Calculated properties

When chalcopyrite AgInS₂ [#122] is calculated with CHGNet 0.3.0 (machine-learned potential), the volume per atom is 25.3 A^3/atom. In experiments on it, the volume is 24.16 Å³/atom (diffraction).

When α-N [#205] is calculated with TASK, the theoretical bandgap energy is 8.57 eV. Experimentally, N2 (Pa-3) has an optical gap of 8.5 eV (film, 6 K, VUV absorption).

We ran N12 on HfMnSb [#129] and found that its D(E) averaged from about 0.2 eV below to about 0.2 eV above E_F is 0.782 states/eV per atom.

We ran DFT-r2SCAN on bromoform (CHBr₃) [#173] (at p = 3 GPa) and found that its theoretical bandgap energy is 3.80 eV.

When C23H12F3NO6Se4 [P-1] is calculated with r2SCAN+D3(BJ), the theoretical smallest direct gap is 1.200 eV.

We ran PET-MAD-S 1.6+D3(BJ) (machine-learned potential) on ScAg₂AsS₄ [#10] (remark: without LO-TO splitting) and found that its highest optical phonon frequency at Γ is 297 cm⁻¹.

When In4BiS3 [I4/mmm] (at 1.5 GPa) is calculated with PET-OMAD-S (machine-learned potential), the volume per atom is 23.3 A^3/atom.

When C₅H₁₁NO₂ [#14] (at p = 6 GPa) is calculated with r2SCAN+D3(BJ)-ATM, the volume per atom is 6.5 A^3/atom. In the lab, C5H11NO2 (P21/c) at ambient pressure shows a volume of 8.79 Å³/atom (100 K, diffraction).

When EuMg5 [P6/mmm] is calculated with DFT-HSE06, the volume per atom is 27.7 A^3/atom. Experimentally, EuMg5 (P63/mmc) has a volume of 28.07 Å³/atom (diffraction).

We ran DFT-HSE06 on UCoP₂ [#129] (+2% [001] uniaxial strain) (remark: doubtful) and found that its volume per atom is 16.3 A^3/atom.

We ran BEEF-vdW on NiIrGe₂ [#14] and found that its D(E) averaged from about 0.4 eV below to about 0.4 eV above E_F is 0.330 states/eV per atom.

We ran WC on B2SbAs [Cm] (+1% uniaxial strain along [100]) and found that its volume per atom is 16.1 A^3/atom.

When MgLa₂HfO₆ [#146] is calculated with DFT-HSE06, the theoretical bandgap energy is 6.37 eV.

We ran TASK on C₆H₁₂O₆Re₂S₂ [#2] (remark: doubtful) and found that its reciprocal of the direction-averaged inverse hole effective mass is 4.858 m0.

We ran DFT-PBEsol on CaSn₂O₅ [#15] and found that its theoretical smallest direct gap is 1.609 eV.

We ran OFR2 on LaZn₃Al [#107] (at p = 4 GPa) and found that its D(E) averaged from about 0.2 eV below to about 0.2 eV above E_F is 0.418 states/eV per atom.